With r2SCAN, we obtain for Al6NP3As2 (space group Pm) a volume of 19.1 Å³/atom.
Calculations on HfV₂N (hafnium vanadium nitride) (space group No. 129) with HSE06 yield a volume of 12.6 Å³/atom.
Calculations on NiAgSn6 (space group R-3) with PET-OMat-S (machine-learned potential) yield a volume of 24.7 Å³/atom.
Calculations on IrPtPdSi₃ (iridium platinum palladium silicide) (space group No. 99) with LDA yield a volume of 13.6 Å³/atom.
Calculations on Rh3NiAl6 (space group Amm2) with PBEsol yield a volume of 13.4 Å³/atom.
Calculations on HfSnPtSe₆ (hafnium tin platinum selenide) (space group No. 146) (at 4 GPa) with r2SCAN+D3(BJ) yield a volume of 22.5 Å³/atom.
Calculations on Rh2Pt2Ni3Al7 (space group P4/mmm) with PBEsol yield a volume of 12.9 Å³/atom.
With PBEsol, we obtain for cubic cesium lead trichloride a volume of 35.2 Å³/atom. When it is measured, the volume is 35.22 Å³/atom (diffraction).
Calculations on ordered Sn₀.₂Ge₀.₈Se (space group No. 71) ([001] axis strained uniaxially by +1%) with PBEsol yield a volume of 22.6 Å³/atom.
Calculations on the Nb-W-Pd compound NbWPd₈ (space group No. 83) with r2SCAN yield a volume of 15.1 Å³/atom.
Calculations on the Ru-Rh-Pt compound Ru₃RhPt₂ (space group No. 156) with LDA yield a volume of 13.8 Å³/atom.
With HISS, we obtain for ordered Mg₂Sc₃Hf₀.₅Zr₀.₅ (space group No. 139) (ε_biax = +1% in the (001) plane) a volume of 23.8 Å³/atom.
Calculations on Ba4ZrAgO8 (space group Cmmm) with SevenNet-0 (machine-learned potential) yield a volume of 17.4 Å³/atom.
Calculations on ordered Mg₀.₂₅Cd₀.₇₅O (space group No. 65) (Imma configuration) with HSE06 yield a volume of 12.2 Å³/atom.
Calculations on C10F8 (space group P21/c) (at 1 GPa) with HSE06+D3(BJ) yield a volume of 11.7 Å³/atom. In experiments on C10F8 (P21/c) at ambient pressure, the volume is 11.76 Å³/atom (100 K, diffraction).
Calculations on Rb₂TlTb₃S₆ (rubidium thallium terbium sulfide) (space group No. 12) with MACE-MPA-0+D3(BJ) (machine-learned potential) yield a volume of 26.5 Å³/atom.
With SevenNet-l3i5 (machine-learned potential), we obtain for ordered Mg₀.₂Zn₀.₈S₀.₂Te₀.₈ (space group No. 119) a volume of 28.5 Å³/atom.
Calculations on HgTl₂PbBr₄ (mercury thallium lead bromide) (space group No. 12) (ε_biax = -1% in the (100) plane) with r2SCAN yield a volume of 34.4 Å³/atom.
Calculations on Ta4Se3S5 (space group Cm) (Cm order with 58% unlike pairs) with r2SCAN+D3(BJ) yield a volume of 20.8 Å³/atom.
With MACE-MPA-0 (machine-learned potential), we obtain for SrPbSnO₄ (strontium lead tin oxide) (space group No. 63) a volume of 15.5 Å³/atom.
With rev-vdW-DF2, we obtain for hydrogen chloride (HCl) (space group No. 221) (at 1.5 GPa) a volume of 12.0 Å³/atom. Experiment gives HCl (Cmc21) at ambient pressure a volume of 19.77 Å³/atom (diffraction).
Calculations on ordered CGe₀.₅Si₀.₅ (space group No. 160) (at 4 GPa) with rev-vdW-DF2 yield a volume of 11.6 Å³/atom.
With MACE-MPA-0 (machine-learned potential), we obtain for the Ca-Ni-Au-Ga compound Ca₂NiAu₃Ga₄ (space group No. 115) (ε_biax = +3.6% in the (100) plane) a volume of 20.4 Å³/atom.
With r2SCAN, we obtain for Zn3SnSe2Te2 (space group R3m) a volume of 23.1 Å³/atom.